Computed values

With DFT (r2SCAN), we obtain for Np2Se5 [P42/nmc] a Np magnetic moment of 3.48 μB. Calculations on Na3CePu3S8 [#166] with r2SCAN+rVV10 yield a Ce magnetic moment of 0.30 μB and a Pu magnetic moment of 4.69 μB. Calculations on Ti8NiSn2 [Cm] with DFT (r2SCAN) yield a Ni magnetic moment of -0.04 μB. With r2SCAN+U, we obtain for Cr2VO5 [#141] a Cr magnetic moment of 2.51 μB and a V magnetic moment of 0.78 μB. With DFT (r2SCAN), we obtain for Bi3CmRu4O14 [#166] a μCm of 6.26 μB. With DFT (r2SCAN), we obtain for YFe6Ga6 [Immm] an Y magnetic moment of -0.16 μB. Calculations on Co2RhIr [I-4m2] with DFT (r2SCAN) yield a Rh magnetic moment of 0.17 μB and an Ir magnetic moment of 0.39 μB. With DFT (r2SCAN), we obtain for YVFe11 [#44] an Y magnetic moment of -0.38 μB and a V magnetic moment of -1.93 μB. With DFT (r2SCAN), we obtain for CaAg3F12 [#167] an Ag magnetic moment of 0.06 μB. With r2SCAN+U, we obtain for BaNiCo3O8 [R-3m] a Ni magnetic moment of -1.52 μB and a Co magnetic moment of 0.85 μB. With r2SCAN+U, we obtain for Sr6FeTi3O14 [#99] a Fe magnetic moment of 3.48 μB. With DFT (r2SCAN), we obtain for Sc2Mg [#139] a Sc magnetic moment of 0.38 μB. Calculations on Ta2VB4 [#71] with DFT (r2SCAN) yield a V magnetic moment of 0.07 μB. Calculations on CrWF6 [#148] with r2SCAN+U yield a Cr magnetic moment of 2.36 μB and a W magnetic moment of -1.51 μB. Calculations on CrRh8 [I4/mmm] with DFT (r2SCAN) yield a Cr magnetic moment of 2.52 μB. Calculations on MnFe2Ni9 [#123] with DFT (r2SCAN) yield a Mn magnetic moment of 3.58 μB and a Fe magnetic moment of 3.18 μB. Calculations on Fr3FeCl5 [#140] with r2SCAN+U+rVV10 yield a Fe magnetic moment of 3.49 μB. With r2SCAN+U, we obtain for Sr3CaCoO6 [R-3c] a Co magnetic moment of 1.13 μB and an O magnetic moment of -0.03 μB. With r2SCAN+U, we obtain for Rb2CuCr4O14·2H2O [#2] a Cu magnetic moment of 0.75 μB. Calculations on C18H26CuN4O4S2 [P-1] with r2SCAN+rVV10 yield a Cu magnetic moment of 0.64 μB. Calculations on UFe3B2 [#191] with DFT (r2SCAN) yield a U magnetic moment of -1.97 μB, a Fe magnetic moment of 1.30 μB and a B magnetic moment of -0.09 μB. Calculations on PuSe2Cl4 [#2] with r2SCAN+rVV10 yield a Pu magnetic moment of 4.21 μB. Calculations on RbBeTiSe3 [#11] with r2SCAN+rVV10 yield a Ti magnetic moment of 0.81 μB. With DFT (r2SCAN), we obtain for VCo3Pt12 [#123] a V magnetic moment of 1.38 μB. Calculations on Eu2ZnCoO2S2 [#156] with DFT (r2SCAN) yield a Co magnetic moment of -2.04 μB. With DFT (r2SCAN), we obtain for MnCo3 [Immm] a Mn magnetic moment of 3.37 μB. Measurements on Co0.75Mn0.25 (alloy, Fm-3m) find an ordered moment of 0.21 μB (for Mn, average moment). Calculations on EuRe2O8 [#164] with r2SCAN+rVV10 yield a Eu magnetic moment of 6.54 μB and a Re magnetic moment of 0.05 μB. Calculations on Ra2TcF8 [#12] with DFT (r2SCAN) yield a Tc magnetic moment of 1.71 μB. With DFT (r2SCAN), we obtain for Hf4AuC2S [#187] an Au magnetic moment of 0.03 μB. Calculations on EuSi6 [#63] with DFT (r2SCAN) yield a Eu magnetic moment of 6.84 μB. Calculations on Rb3CuMn2Br9 [#164] with r2SCAN+U+rVV10 yield a Cu magnetic moment of -0.35 μB and a Mn magnetic moment of 4.45 μB. Calculations on Ba5Cr3O12F [#173] with r2SCAN+U yield a Cr magnetic moment of 0.77 μB.